Calculated properties

Within PET-OMAD-S (machine-learned potential), NbVN2 (space group P-62m, #189) is found to have a formation energy of -1.33 eV/atom.
KGeAsBr2 (space group P-6m2, #187) (external pressure of 1.5 GPa) was studied in GGA-PBEsol, where its density of states within about 0.2 eV of the Fermi level equals 1.154 states/eV per atom.
Within r2SCAN+rVV10, cobalt(II) sulfide (space group P4/nmm, #129) (remark: doubtful: it includes the strain energy of another functional's geometry) is found to have a formation energy of -0.43 eV/atom. In the lab, CoS (P63/mmc) shows a formation enthalpy of -80.8 kJ/mol, or -0.419 eV/atom (298 K).
A freestanding sheet of Sn2ZrPtS4Se4 (uniaxially strained in-plane by +1.5%, normal to a shortest lattice vector) was studied in PBE0@PBE, where its calculated smallest direct gap equals 1.804 eV.
Ge3SiO8 (space group Cmmm) was studied in GGA-PBE, where its static dielectric constant equals 14.5.
PbSrTi2O6 (space group P4/mmm, #123) (shear strain of +3% between the [110] and [001] directions) was studied in GGA-PBE, where its energy relative to the unstrained cell equals 3.414 meV/atom and its shear stress equals 3.020 GPa.
CdBe3Te4 (space group P-43m, #215) was studied in SevenNet-l3i5 (machine-learned potential), where its bulk modulus equals 44 GPa.
hexagonal gallium phosphide (under biaxial strain of +3% in the (0001) plane, other dimensions fixed) was studied in GLLB-SC, where its calculated smallest direct gap equals 1.593 eV. As measured, GaP (P63mc) has a band gap of 2.19 eV (nanostructure, film, 10 K, photoluminescence excitation).
A sheet of VSnS2Se2 (on the lattice of TaSnS2Se2) was studied in GGA-PBE, where its mean distance to the nearest neighbour equals 2.511 Å, its height between the outermost atoms equals 3.128 Å and its mean distance from the V site to its 6 nearest neighbours equals 2.470 Å.
Ag2AuSn (space group Pm) was studied in revPBE+D3(BJ), where its density of states within about 0.2 eV of the Fermi level equals 0.296 states/eV per atom.
Within PET-OMAD-S (machine-learned potential), ordered Sr0.5Ca0.5F2 (space group R-3m, #166) is found to have a lowest optical phonon at the zone centre (negative if imaginary) of 117.1 cm⁻¹.
rock-salt silver fluoride was studied in GGA-PBE (remark: doubtful), where its density of states within about 0.2 eV of the Fermi level equals 0.140 states/eV per atom.
Within r²SCAN, ordered In0.8Ga0.2P (space group Imm2, #44) (under uniaxial strain of -3.6% in the [001] direction, other dimensions fixed) is found to have an electron effective mass of 0.11 m_e.
A freestanding sheet of ZrPtS4 was studied in SCAN, where its ionization potential equals 6.37 eV.
PbSi4C5 (space group R3m, #160) was studied in PET-OMat-S (machine-learned potential), where its lowest optical phonon at the zone centre (negative if imaginary) equals 72.16 cm⁻¹.
Within SCAN, Cr6CdGe (space group Pm-3, #200) is found to have a density of states within about 0.2 eV of the Fermi level of 0.649 states/eV per atom.